First-principles data

| Crystal | Space group | Case | Theory | Remark | Harmonic mean of the directional hole effective masses [mₑ] | experiment |
|---|---|---|---|---|---|---|
| stannic chloride | #13 | - | PBE+D3(BJ) | doubtful | 2.016 | - |
| wurtzite indium(III) phosphide | #186 | +3% axial strain in the [0001] direction | PBE | doubtful: the gap is so narrow that the bands may be inverted | 0.083 | InP (P63mc): hole mass 0.81 m_e (nanostructure, along c, magneto-photoluminescence up to 29 T) |